Simulation summary

Ag7Al (space group Fm-3m) / EAM (force field) / longitudinal sound velocity v_l (polycrystalline): 3.815 km s⁻¹ / transverse elastic wave velocity in the polycrystal: 1.778 km s⁻¹ / Debye temperature (elastic): 232.1 K
orthorhombic germanium monoselenide, +0.5% [010] uniaxial strain / r2SCAN+rVV10 / maximum distance from Se to its first-shell neighbors: 2.565 Å / mean transverse strain ε_trans: -0.240 %
CdI2-type SiS2 (space group P-3m1) / HSE06+D3 (remark: without LO-TO splitting) / maximum zone-center phonon frequency (no LO-TO splitting): 595 cm-1 [measured: SiS2 (bulk chain structure of edge-sharing tetrahedra, Ibam): highest zone-centre phonon 630 cm⁻¹ (Raman)]
epsilon-bismuth trioxide, under biaxial strain of -3% in the (100) plane / DFT (r2SCAN) / lowest zone-center optical phonon frequency (negative if imaginary): 29.32 cm-1 / relative permittivity ε_r (electronic contribution, averaged over directions): 5.200 / long-wavelength refractive index n_∞ averaged over polarisation directions: 2.280 [measured: unstrained Bi2O3 (α (bismite), P21/c): refractive index 2.42 (at 589 nm)]
Cd2Hg2SeS2Te (space group Pm) / PET-MAD-S 1.6 (machine-learned potential) / G_VRH: 13.69 GPa / polycrystalline Young's modulus (Hill): 37.57 GPa / maximum phonon frequency at Γ (simulation cell): 259.6 cm-1 / formation energy referenced to the Pm phases of Cd2Hg2Se3Te and Cd2Hg2S3Te: 0.339 meV per atom / Voigt-Reuss-Hill Poisson ratio ν_VRH: 0.372 / longitudinal sound velocity v_l (polycrystalline): 3.229 km s⁻¹
Lu2ZrN2 (space group R-3m) / HSE06+D3(BJ) / formation energy: -1.59 eV per atom
InSbSe3 (space group Cm) / rVV10 / maximum phonon frequency at Γ (simulation cell): 191.1 cm-1
Ca5P8 (space group C2/m) / PET-OMAD-S+D3(BJ) (machine-learned potential) / volume: 20.8 Å^3/atom